First-principles data

According to GGA-PBE, Li₄NCl [R-3m] (biaxially strained by -1% in the (0001) plane) has a calculated smallest direct gap of 1.919 eV. At the r²SCAN level, RuAg4 [P-1] (remark: not the ground state) shows a density of states within about 0.4 eV of the Fermi level of 0.545 states/eV per atom and a largest spin moment on one atom of 1.638 μB. At the LDA level, Sn4Si4C5Ge3 [Pm] shows a density of states within about 0.4 eV of the Fermi level of 0.135 states/eV per atom. According to LDA, Mn₂PtPd [Pmmm] (+3.6% uniaxial strain parallel to [100]) has a largest spin moment on one atom of 3.445 μB. Experiment gives unstrained Mn2PtPd (alloy, P4/mmm) an ordered moment of 4.09 μB (for Mn, 296 K, neutron powder diffraction).